Calculations on CrB-type calcium monosilicide (space group Cmcm, no. 63) (P = 2 GPa) with PBEsol (remark: without LO-TO splitting) yield a highest Γ-point phonon frequency of 398 cm^-1. As measured, CaSi (Cmcm) has a highest zone-centre phonon of 355.9 cm⁻¹ (film, micro-Raman at room temperature).

Calculations on Ga7Sb6As (space group R3m, no. 160) with PET-OMAD-S (machine-learned potential) (remark: without LO-TO splitting) yield a highest Γ-point phonon frequency of 243 cm^-1.

With PET-OMat-S (machine-learned potential), we obtain for a sheet of MnBr2 (remark: without LO-TO splitting) a highest Γ-point phonon frequency of 216 cm^-1.

Calculations on vacancy-ordered double perovskite cesium tellurium iodide (uniaxial strain ∥ [111]: +2%, transverse dimensions constant) with PBEsol (remark: without LO-TO splitting) yield a highest Γ-point phonon frequency of 162 cm^-1.

Calculations on WSSe (space group P-6m2, no. 187) ((0001)-plane biaxial strain: -0.8%) with PBE+D3(BJ) (remark: without LO-TO splitting) yield a highest Γ-point phonon frequency of 432 cm^-1. Measurements on WSSe (P3m1) find a highest zone-centre phonon of 422 cm⁻¹ (film, 1 layer, 10 K, Raman).

With PET-OMAD-S (machine-learned potential), we obtain for TaVN (space group P3m1) (remark: without LO-TO splitting) a highest Γ-point phonon frequency of 603 cm^-1.

Calculations on the thallium bismuth iodide TlBiI4 (space group Cmmm, no. 65) with PBEsol (remark: without LO-TO splitting) yield a highest Γ-point phonon frequency of 123 cm^-1.

Calculations on the tantalum niobium carbide TaNb2C3 (space group Immm, no. 71) ((001)-plane biaxial strain: +1%) with r2SCAN (remark: without LO-TO splitting) yield a highest Γ-point phonon frequency of 636 cm^-1.

With GFN1-xTB (tight binding), we obtain for ordered AlP0.5As0.5 (space group R3m, no. 160) (remark: without LO-TO splitting) a highest Γ-point phonon frequency of 393 cm^-1.

With PET-OMat-S (machine-learned potential), we obtain for anti-K2NiF4-type Ca4Sb2O ((001)-plane biaxial strain: -1%) (remark: without LO-TO splitting) a highest Γ-point phonon frequency of 346 cm^-1.

Calculations on SiGe2N4 (space group I-42d, no. 122) (-1.5% biaxial (001) strain at constant perpendicular cell length) with PBEsol (remark: without LO-TO splitting) yield a highest Γ-point phonon frequency of 923 cm^-1.

With PBEsol, we obtain for LiAgCl2 (space group R-3m) (remark: without LO-TO splitting) a highest Γ-point phonon frequency of 271 cm^-1.

Calculations on B2 GaCo (-1.2% [110] uniaxial strain) with PBE (remark: without LO-TO splitting) yield a highest Γ-point phonon frequency of 234 cm^-1.

Calculations on Zr2GeSiO8 (space group I-4, no. 82) with PBEsol (remark: without LO-TO splitting) yield a highest Γ-point phonon frequency of 841 cm^-1.

With GFN1-xTB (tight binding), we obtain for ordered Sn0.125Ge0.125Si0.75 (space group R3m, no. 160) (P = 3 GPa) (remark: without LO-TO splitting) a highest Γ-point phonon frequency of 483 cm^-1.

With PBEsol, we obtain for intermetallic AgCuAl2 (space group P-6m2, no. 187) (remark: without LO-TO splitting) a highest Γ-point phonon frequency of 291 cm^-1.

Calculations on AlLiPCl (space group R3m, no. 160) with PET-OMAD-S (machine-learned potential) (remark: without LO-TO splitting) yield a highest Γ-point phonon frequency of 505 cm^-1.

Calculations on SnMg4SiO8 (space group C2/m, no. 12) with PBE (remark: without LO-TO splitting) yield a highest Γ-point phonon frequency of 677 cm^-1.

Calculations on SnSi3C4 (space group P-43m) (-1% biaxial strain in the (111) plane) with PBEsol (remark: without LO-TO splitting) yield a highest Γ-point phonon frequency of 797 cm^-1.

Calculations on intermetallic PdCuIn4 (space group I422, no. 97) with PBE (remark: without LO-TO splitting) yield a highest Γ-point phonon frequency of 191 cm^-1.

With PBEsol, we obtain for InGaAlSb3 (space group Imm2) (+1% uniaxial strain along [001], other dimensions held) (remark: without LO-TO splitting) a highest Γ-point phonon frequency of 312 cm^-1.

Calculations on AlCu (space group P4/mmm) (+2.25% biaxial strain in the (001) plane) with MACE-MPA-0 (machine-learned potential) (remark: without LO-TO splitting) yield a highest Γ-point phonon frequency of 234 cm^-1.

With PBEsol, we obtain for CdO (space group F-43m) (+1.5% biaxial strain in the (001) plane) (remark: without LO-TO splitting) a highest Γ-point phonon frequency of 343 cm^-1. In the lab, unstrained CdO (rocksalt, Fm-3m) shows a highest zone-centre phonon of 262 cm⁻¹ (infrared measurements).

Calculations on Al2B2N3As (space group Amm2, no. 38) with MACE-MPA-0 (machine-learned potential) (remark: without LO-TO splitting) yield a highest Γ-point phonon frequency of 1106 cm^-1.